Computed values

| Crystal | Space group | Case | Functional | Remark | Result | lab value |
|---|---|---|---|---|---|---|
| titanium platinum tin silicide Ti2Pt2SnSi | P-4m2 | - | HSE06 | - | computed Eg (direct) 1.500 eV; hole effective mass (harmonic mean over directions) 0.663 m0 | - |
| B2Cl3I3 | Pm | at 1.5 GPa | GW (G₀W₀@HSE06) | - | computed Eg (direct) 5.528 eV | - |
| barium tin oxide Ba2Sn3O8 | C2/m | - | r2SCAN | - | computed Eg (direct) 3.375 eV | - |
| 27R-SiC | - | - | HSE06 | - | computed Eg (direct) 4.238 eV | SiC (3C, F-43m): smallest direct gap = 6.0 eV (298 K) |
| O | Cmcm | - | B1WC | - | computed Eg (direct) 2.406 eV | - |
| silver aluminum selenide AgAlSe2 | P3m1 | [1-100] axis strained by +1.5%, remaining dimensions unchanged | DD-RSH-CAM | - | computed Eg (direct) 1.992 eV | unstrained AgAlSe2 (chalcopyrite, I-42d): band gap = 2.55 eV |
| Zn3Mg2SSe4 | R3m | +1.6% (10-10) biaxial strain, out-of-plane dimension fixed | LDA | - | computed Eg (direct) 1.105 eV | - |
| rubidium vanadium oxide Rb3VO4 | I-42m | - | HSE06 | - | computed Eg (direct) 4.817 eV | - |
| indium niobium oxide InNbO4 | Pnc2 | +1.2% (001) biaxial strain | LDA | - | computed Eg (direct) 3.167 eV | - |
| BaPbTe2 | R-3m | on the lattice of BaCaTe2 | B3PW91 | - | computed Eg (direct) 2.634 eV | - |
| CuAsN2 | I-42d | keeping the CuPN2 lattice | WC | - | computed Eg (direct) 0.979 eV | - |
| Ga2Al4P3N3 | P3m1 | - | HLE17 | doubtful: the gap is so narrow that the bands may be crossed or inverted | computed Eg (direct) 0.104 eV | - |
| indium oxide In2O3 | Pbcn | +1.5% (010) biaxial strain | HSE06 | - | computed Eg (direct) 2.442 eV; E(ε) − E(0) 5.078 meV/atom; mean in-plane stress (negative in compression) 4.332 GPa | unstrained In2O3 (cubic, Ia-3): band gap = 2.8 eV |
| zinc-blende BP | F-43m | - | r2SCAN | - | computed Eg (direct) 3.602 eV | BP (F-43m): smallest direct gap = 4.25 eV (film, photo- and electroreflectance) |
| GaInSTe | P-3m1 | - | r2SCAN+D3(BJ) | - | computed Eg (direct) 0.216 eV | - |
| cesium magnesium silver selenide CsMgAgSe2 | Cmme | keeping the CsMgAgS2 lattice | HSEsol | - | computed Eg (direct) 2.975 eV | - |
| sodium chloride NaCl2 | I4/mmm | - | r2SCAN+D4 | - | computed Eg (direct) 3.010 eV | - |
| SbAlF6 | R-3 | - | HSE06 | - | computed Eg (direct) 6.081 eV; Hill shear modulus 22.29 GPa; VRH Young's modulus 44.79 GPa; C11 41.77 GPa; C12 -16.22 GPa; C13 12.52 GPa | - |
| francium potassium bromide FrK4Br5 | Immm | uniaxially strained by +1.2% along [010] | HSEsol | - | computed Eg (direct) 5.147 eV | - |
| HfZr2TiO8 | Pm | +3% biaxial strain in the (001) plane, other dimensions held | DSH | - | computed Eg (direct) 7.176 eV | - |
| rubidium thallium indium bromide RbTl2InBr4 | P2/m | - | DD-r2SCANH | - | computed Eg (direct) 3.489 eV | - |
| SnGaKSeS3 | P1 | keeping the KGaGeSeS3 lattice | HLE17 | - | computed Eg (direct) 2.524 eV | - |
| Pd4Ba4Te3Se | Imm2 | +1% (010) biaxial strain | HSE06 | - | computed Eg (direct) 0.581 eV; E(ε) − E(0) 2.406 meV/atom; mean in-plane stress (negative in compression) 1.333 GPa | - |
| rubidium cadmium indium chloride RbCdInCl6 | P312 | - | HSE06 | - | computed Eg (direct) 5.054 eV | - |
| Sr3SSe2 | P-3m1 | at a pressure of 0.5 GPa | HSE06 | - | computed Eg (direct) 3.732 eV | - |
| Ge5SSeTe3 | Cm | +2% (001) biaxial strain, out-of-plane dimension fixed | HISS+SOC | - | computed Eg (direct) 1.327 eV; E(ε) − E(0) 4.881 meV/atom; mean in-plane stress (negative in compression) 1.454 GPa | - |
| Ca3PBr3 | Pm-3m | keeping the Ca3AsBr3 lattice | DD-r2SCANH | - | computed Eg (direct) 3.250 eV | - |
| magnesium zinc oxide MgZnO2 | R3m | +1.2% (10-10) biaxial strain | HSE06 | - | computed Eg (direct) 3.170 eV | MgZnO2 (alloy, P63mc): band gap = 4.5 eV (film) |
| In2Bi2S5O | P1 | -0.75% (010) biaxial strain | HSE06 | - | computed Eg (direct) 2.437 eV | - |
| barium palladium hydride BaPdH6 | R-3m | - | DD-r2SCANH | - | computed Eg (direct) 4.129 eV | - |
| SnSi7 | Pmm2 | - | evGW0@r2SCAN | - | computed Eg (direct) 0.964 eV | - |
| magnesium mercury telluride Mg3Hg2Te5 | R3m | - | HSEsol | - | computed Eg (direct) 1.180 eV | - |